DFT results

With rVV10, we obtain for a neutral vacancy on the Cu sublattice in CuI<sub>2</sub>O<sub>6</sub> (P2<sub>1</sub>/m) (36-atom cell) a calculated widest gap in the density of states around E<sub>F</sub> of 1.450 eV and a calculated gap between the highest occupied and lowest unoccupied levels of 0.158 eV.
With hybrid DFT (HSE06), we obtain for ZnSnO<sub>2</sub> (Pm) a calculated widest gap in the density of states around E<sub>F</sub> of 1.898 eV and a calculated gap between the highest occupied and lowest unoccupied levels of 1.898 eV.
Calculations on a neutral vacancy on the O sublattice (next to 1 Cd) in ZnCdBa<sub>2</sub>O<sub>2</sub>S<sub>2</sub> (P3m1) (32-atom cell) with DFT (r2SCAN) yield a calculated widest gap in the density of states around E<sub>F</sub> of 1.202 eV and a calculated gap between the highest occupied and lowest unoccupied levels of 1.202 eV.
Calculations on Cd substituting for Zn (site 2 of 2) in HgZn3Se4 (Pmn21) (4.17% Cd) with HISS+SOC yield a calculated widest gap in the density of states around E<sub>F</sub> of 1.951 eV and a calculated gap between the highest occupied and lowest unoccupied levels of 1.951 eV.
Calculations on AsS<sub>2</sub> (P2<sub>1</sub>) with hybrid DFT (HSE06) yield a calculated widest gap in the density of states around E<sub>F</sub> of 2.117 eV and a calculated gap between the highest occupied and lowest unoccupied levels of 2.117 eV.
Calculations on an As-for-Se substitution in Cu<sub>2</sub>BeSiSe<sub>4</sub> (I-42m) (5% As) with r2SCAN+D3(BJ) yield a calculated widest gap in the density of states around E<sub>F</sub> of 0.733 eV and a calculated gap between the highest occupied and lowest unoccupied levels of 0.000 eV.
With hybrid DFT (HSE06), we obtain for a neutral vacancy on the Se sublattice (site 2 of 5) in Zn<sub>3</sub>Cd<sub>3</sub>SSe<sub>5</sub> (P1) (24-atom cell) a calculated widest gap in the density of states around E<sub>F</sub> of 1.948 eV and a calculated gap between the highest occupied and lowest unoccupied levels of 1.948 eV.
With HSE12, we obtain for a Lu-for-Y substitution (6-fold site) in CuY<sub>3</sub>O<sub>6</sub> (P-1) (1 in 9) (remark: doubtful) a calculated widest gap in the density of states around E<sub>F</sub> of 2.817 eV.
Calculations on Bi substituting for Y in Y2C3N6 (R-3c) (1 in 8) with B1WC yield a calculated widest gap in the density of states around E<sub>F</sub> of 4.449 eV and a calculated gap between the highest occupied and lowest unoccupied levels of 4.449 eV.
Calculations on an Ag-for-Sn substitution in SnSrO<sub>3</sub> (Imma) (12.5% Ag) with r2SCAN0 (remark: doubtful) yield a calculated widest gap in the density of states around E<sub>F</sub> of 2.317 eV. Experiment gives undoped SnSrO3 (perovskite, Pnma) an optical gap of 4.06 eV.
Calculations on SnMgP<sub>2</sub>O<sub>8</sub> (C2/m) with DFT (LDA) yield a calculated widest gap in the density of states around E<sub>F</sub> of 2.839 eV and a calculated gap between the highest occupied and lowest unoccupied levels of 2.839 eV.
With hybrid DFT (HSE06), we obtain for a vanadium-for-Zr substitution in Nb<sub>2</sub>ZrMgO<sub>8</sub> (P2) (1 in 4) (remark: doubtful) a calculated widest gap in the density of states around E<sub>F</sub> of 2.960 eV.
With hybrid DFT (HSE06), we obtain for a Sr-for-K substitution (site 2 of 2) in YLaK<sub>2</sub>O<sub>4</sub> (P2/m) (1 in 8) a calculated widest gap in the density of states around E<sub>F</sub> of 4.746 eV and a calculated gap between the highest occupied and lowest unoccupied levels of 0.000 eV.
With DFT-PBEsol, we obtain for As substituting for N in pyrite-type GeN2 (Pa-3) (6.25% As) a calculated widest gap in the density of states around E<sub>F</sub> of 1.172 eV and a calculated gap between the highest occupied and lowest unoccupied levels of 1.172 eV.
With hybrid DFT (HSE06), we obtain for tetragonal TiSrO<sub>3</sub> a calculated widest gap in the density of states around E<sub>F</sub> of 3.323 eV and a calculated gap between the highest occupied and lowest unoccupied levels of 3.323 eV. Experiment gives it a band gap of 3.26 eV (perovskite, single crystal, 3 K, optical absorption).
With hybrid DFT (HSE06), we obtain for a F-for-O substitution (site 2 of 4) in NbFeO<sub>4</sub> (C2/m) (1 in 24) (remark: not the ground state) a calculated widest gap in the density of states around E<sub>F</sub> of 1.514 eV, a calculated gap between the highest occupied and lowest unoccupied levels of 1.108 eV, a M<sub>tot</sub> per cell of 29 μ_B and a maximum spin magnetic moment on a single atom of 4.143 μ_B. Experiment gives undoped NbFeO4 (phase not stated) an optical gap of 2.05 eV (indirect, photoelectrolysis quantum efficiency).
With hybrid DFT (HSE06), we obtain for a Ga-for-Zn substitution in ZnAg<sub>2</sub>Cl<sub>4</sub> (I-4) (1 in 5) a calculated widest gap in the density of states around E<sub>F</sub> of 2.278 eV, a calculated gap between the highest occupied and lowest unoccupied levels of 0.847 eV, a M<sub>tot</sub> per cell of 1 μ_B and a maximum spin magnetic moment on a single atom of 0.366 μ_B.
With DD-PBE0, we obtain for SrCa2PbTe4 (P2/m) a calculated widest gap in the density of states around E<sub>F</sub> of 2.771 eV and a calculated gap between the highest occupied and lowest unoccupied levels of 2.771 eV.
With rVV10, we obtain for Te substituting for S (site 2 of 2) in ZrSSe (Pmn21) (12.5% Te) a calculated widest gap in the density of states around E<sub>F</sub> of 0.323 eV and a calculated gap between the highest occupied and lowest unoccupied levels of 0.323 eV. Experimentally, ZrSSe (P-3m1) has a band gap of 1.46 eV (single crystal, n-type, approximate).
Calculations on a neutral vacancy on the Se sublattice (next to 1 Cd and 3 Hg) in HgCdSSe (Cm) (32-atom cell) with SG4 yield a calculated widest gap in the density of states around E<sub>F</sub> of 0.670 eV and a calculated gap between the highest occupied and lowest unoccupied levels of 0.670 eV.
Calculations on GaRb<sub>3</sub>F<sub>6</sub> (P-1) with DFT (r2SCAN) yield a calculated widest gap in the density of states around E<sub>F</sub> of 6.829 eV and a calculated gap between the highest occupied and lowest unoccupied levels of 6.829 eV.
With DFT (r2SCAN), we obtain for a neutral vacancy on the Ga sublattice (site 1 of 3) in AlGa<sub>3</sub>InN<sub>5</sub> (R3m) (40-atom cell) a calculated widest gap in the density of states around E<sub>F</sub> of 0.465 eV and a calculated gap between the highest occupied and lowest unoccupied levels of 0.465 eV.
With HISS, we obtain for a Cu-for-Pt substitution (site 4 of 4) in Pt<sub>4</sub>Ti<sub>4</sub>Ge<sub>3</sub>Si (R3m) (1 in 12) (remark: doubtful: the cells may be in different spin or electronic states, so their differences needn't come from the stated change) a calculated widest gap in the density of states around E<sub>F</sub> of 1.028 eV, a M<sub>tot</sub> per cell of 0.500 μ_B and a maximum spin magnetic moment on a single atom of 0.185 μ_B.
Calculations on AgCaF<sub>3</sub> (R3c) with hybrid DFT (HSE06) yield a calculated widest gap in the density of states around E<sub>F</sub> of 4.306 eV and a calculated gap between the highest occupied and lowest unoccupied levels of 4.306 eV.